Formula, Space group, Theory, Remark, Volume per atom [Å³ per atom], experimental value
TiRu3P2, Pmc21, r2SCAN, -, 13, -
Hg2V2O7, C2/m, PET-OMAD-S (machine-learned potential), -, 15, Hg2V2O7 (Pnma): volume 12.73 Å³/atom (diffraction)
CaZrO3, I4/mcm, MACE-MPA-0+D3(BJ) (machine-learned potential), -, 13, CaZrO3 (Pm-3m): volume 12.99 Å³/atom (diffraction)
MnRe5Cd2Ge4, Cmmm, PBEsol, not the ground state, 17, -
H8N2IBr, P4mm, LDA, -, 11, -
BaPt2In, R-3m, SevenNet-0 (machine-learned potential), -, 26, -
Ag2Ga2SO3, C2, PBEsol, -, 15, -
GdPdSb, P63mc, PBEsol, -, 22, -
Sr5CaSSe3Te2, Cm, SevenNet-0 (machine-learned potential), -, 32, -
Y6As5Bi, C2/m, MACE-MPA-0 (machine-learned potential), -, 26, -
ZrRhSb, F-43m, HSE06, -, 20, -
La2Y6Ag3Au, I4mm, r2SCAN, -, 28, -
SnCoGe, F-43m, r2SCAN+rVV10, -, 17, -
Sn3S2SeTe3, R3, rev-vdW-DF2, -, 28, -
CsLaTe2, C2/m, PBEsol, -, 42, -
TaTiW2Mo2, I4/mmm, r2SCAN, -, 16, -
Sc5PtNi4, P4/mmm, PBEsol, -, 16, -
Ta2V2CrRh, Pm, r2SCAN, -, 15, -
Sr2Mg2GaSn, P21/m, r2SCAN+rVV10, -, 29, -
RbCl2, P-1, PBEsol, -, 35, -
CsMgI3, P63/mmc, PET-OMAD-S (machine-learned potential), -, 40, -
CeCu2Si2, I4/mmm, MACE-MPA-0 (machine-learned potential), -, 17, "volume 16.59 Å³/atom (198 K, diffraction)"
V2Ni10AsP, I4/mmm, MACE-MPA-0 (machine-learned potential), -, 12, -
CsRbTlSb, Imm2, r2SCAN, -, 44, -
Pt2TeSe, P-6m2, mBEEF, -, 20, -
Al5P4Sb, I-4, HSE06, -, 22, -
MgCu2Se2, R-3m, MACE-MPA-0 (machine-learned potential), -, 18, -
Cr3Pd, Pm-3n, PET-OMat-S (machine-learned potential), -, 13, -
Ta4Ru5Zn, P4/mmm, r2SCAN, -, 15, -
PtCo4Ni3, Pmm2, r2SCAN, -, 11, -
V2Se3, Cm, r2SCAN, -, 19, -
Ba6ScPbO2, Fm-3m, N12, -, 33, -